Calculated properties

According to r²SCAN+SOC, vanadium(IV) telluride (space group P6_3mc, No. 186) has a density of states within about 0.2 eV of the Fermi level of 0.624 states/eV per atom, a largest spin moment on one atom of 1.575 μB and a largest orbital moment on one atom, in size of 0.052 μB.

At the DFT-PBEsol level, intermetallic Nb4W5 (space group I4/mmm, No. 139) (+1.2% uniaxial strain along [110]) shows a density of states within about 0.2 eV of the Fermi level of 0.567 states/eV per atom, an energy relative to the unstrained cell of 1.831 meV/atom and a uniaxial stress, positive in tension of 2.810 GPa.

At the MVS level, Sc4FeZnAlGa (space group R3m, No. 160) shows a density of states within about 0.2 eV of the Fermi level of 0.459 states/eV per atom.

At the r²SCAN+D3(BJ)-ATM level, Sc2SbS (space group Pmmn) shows a density of states within about 0.2 eV of the Fermi level of 0.460 states/eV per atom.

At the DFT-PBEsol level, AuIn2BiSe2 (space group I-4m2) shows a density of states within about 0.2 eV of the Fermi level of 0.172 states/eV per atom.

At the DFT-PBEsol level, Ti2Ta2Nb2C3 (space group C2/m) (+0.75% biaxial strain in the (001) plane) shows a density of states within about 0.2 eV of the Fermi level of 0.502 states/eV per atom, an energy relative to the unstrained cell of 1.891 meV/atom and a mean in-plane stress, positive in tension of 2.984 GPa.

At the hybrid DFT (HSE06) level, Ru4NiSi5 (space group C2/m) shows a density of states within about 0.2 eV of the Fermi level of 0.348 states/eV per atom.

According to DFT-PBEsol, MoNi2Cu (space group P4/mmm) has a density of states within about 0.2 eV of the Fermi level of 0.728 states/eV per atom and a mean Fermi velocity of 3.736 10⁵ m/s.

At the WC level, sodium iron trifluoride (space group Cmcm, No. 63) shows a density of states within about 0.2 eV of the Fermi level of 0.625 states/eV per atom, a spin polarisation near the Fermi level of -100 % and a largest spin moment on one atom of 3.392 μB. When NaFeF3 (Pnma) is measured, the ordered moment is 4.242 μB (for Fe, powder neutron diffraction).

According to DFT (LDA), carborundum (space group P-4m2, No. 115) (-1% biaxial strain in the (001) plane) has a density of states within about 0.2 eV of the Fermi level of 0.242 states/eV per atom, an energy relative to the unstrained cell of 1.696 meV/atom and a mean in-plane stress, positive in tension of -2.280 GPa.

According to vdW-DF-cx, intermetallic HfRh5 (space group Cmmm, No. 65) (-1.5% biaxial strain in the (100) plane) has a density of states within about 0.2 eV of the Fermi level of 1.139 states/eV per atom.

At the WC level, intermetallic ZrPt6Ag (space group P4/mmm, No. 123) shows a density of states within about 0.2 eV of the Fermi level of 0.868 states/eV per atom.

At the optPBE-vdW level, intermetallic La3ZrIr2Rh2 (space group P4mm, No. 99) (on the lattice of Y3ZrIr2Rh2) shows a density of states within about 0.2 eV of the Fermi level of 0.560 states/eV per atom.

At the DFT (LDA) level, inverse Heusler Mn2CoGe (space group F-43m) (-0.75% biaxial strain in the (001) plane) shows a density of states within about 0.2 eV of the Fermi level of 0.841 states/eV per atom, a mean Fermi velocity of 1.278 10⁵ m/s, a spin polarisation near the Fermi level of 91.10 %, a largest spin moment on one atom of 2.454 μB, a magnetocrystalline anisotropy (positive for an easy axis) of 0.017 meV/atom and a magnetocrystalline anisotropy per volume (positive for an easy axis) of 0.244 MJ/m³.

According to rSCAN, intermetallic Mg5Y (space group P4/mmm, No. 123) has a density of states within about 0.2 eV of the Fermi level of 0.498 states/eV per atom.

According to DFT (r2SCAN), GaB3NP3 (space group Pm, No. 6) has a density of states within about 0.2 eV of the Fermi level of 0.060 states/eV per atom.

At the DFT (LDA) level, 1T-titanium(IV) selenide shows a density of states within about 0.2 eV of the Fermi level of 0.346 states/eV per atom and a mean Fermi velocity of 3.568 10⁵ m/s.

According to HISS, intermetallic Nb5WCo4 (space group P4/mmm, No. 123) (+1.5% uniaxial strain along [001], other dimensions held) has a density of states within about 0.2 eV of the Fermi level of 0.592 states/eV per atom.

According to DFT (LDA), palladium gold fluoride (PdAu2F5) (space group C2/m, No. 12) (-1% uniaxial strain along [100]) (remark: doubtful) has a density of states within about 0.2 eV of the Fermi level of 0.312 states/eV per atom.

At the DFT-PBEsol level, CdMn3Se2Te2 (space group R3m, No. 160) (remark: not the ground state) shows a density of states within about 0.2 eV of the Fermi level of 0.381 states/eV per atom, a spin polarisation near the Fermi level of -64.70 % and a largest spin moment on one atom of 4.359 μB.

At the SG4 level, Y4SeTe5 (space group C2/m, No. 12) (+2.4% biaxial strain in the (010) plane) shows a density of states within about 0.2 eV of the Fermi level of 0.147 states/eV per atom.

According to vdW-DF3-opt1, potassium palladium fluoride (KPdF6) (space group R-3m, No. 166) (-3.6% uniaxial strain along [1-100], other dimensions held) has a density of states within about 0.2 eV of the Fermi level of 1.035 states/eV per atom.

According to MVS, intermetallic Pd4Cu3Pb (space group I4/mmm, No. 139) has a density of states within about 0.2 eV of the Fermi level of 0.308 states/eV per atom.

At the WC level, neptunium phosphide (space group Pm-3m, No. 221) shows a density of states within about 0.2 eV of the Fermi level of 1.909 states/eV per atom, a mean Fermi velocity of 1.740 10⁵ m/s, a spin polarisation near the Fermi level of 84.93 % and a largest spin moment on one atom of 3.494 μB. Experiment gives NpP (NaCl type, Fm-3m) an ordered moment of 1.8 μB (for Np, smaller of two moments in 3+3- structure).

According to DFT-PBEsol, intermetallic TaNbMn2Ni4 (space group P4/mmm, No. 123) (+1% uniaxial strain along [001], other dimensions held) has a density of states within about 0.2 eV of the Fermi level of 0.694 states/eV per atom, a spin polarisation near the Fermi level of -30.89 %, a largest spin moment on one atom of 2.120 μB, an energy relative to the unstrained cell of 1.092 meV/atom and a uniaxial stress, positive in tension of 3.449 GPa.

According to DFT-PBEsol, intermetallic MnCo7 (space group P-6m2, No. 187) (remark: doubtful) has a density of states within about 0.2 eV of the Fermi level of 0.946 states/eV per atom, a spin polarisation near the Fermi level of -36.76 %, a largest spin moment on one atom of 2.372 μB, a magnetocrystalline anisotropy (positive for an easy axis) of -0.001 meV/atom, a magnetocrystalline anisotropy per volume (positive for an easy axis) of -0.015 MJ/m³ and an orbital moment of the most magnetic element of 0.022 μB.

According to DFT-PBEsol, Nb4Li3 (space group P6/mmm) has a density of states within about 0.2 eV of the Fermi level of 1.038 states/eV per atom.

At the DFT-PBEsol level, intermetallic SrAg3Ga (space group I4mm, No. 107) shows a density of states within about 0.2 eV of the Fermi level of 0.469 states/eV per atom.

At the DFT (r2SCAN) level, intermetallic NiCu4Al2 (space group R-3m, No. 166) shows a density of states within about 0.2 eV of the Fermi level of 0.350 states/eV per atom.

According to rSCAN, intermetallic RhCo3Al4 (space group P4/mmm, No. 123) has a density of states within about 0.2 eV of the Fermi level of 0.439 states/eV per atom.

At the hybrid DFT (HSE06) level, Mg3Pt3Zn2 (space group Immm) (+1.5% biaxial strain in the (001) plane) shows a density of states within about 0.2 eV of the Fermi level of 0.222 states/eV per atom.

According to DFT-PBEsol, intermetallic Zr5Ru4In (space group P4/mmm, No. 123) (remark: doubtful) has a density of states within about 0.2 eV of the Fermi level of 0.348 states/eV per atom.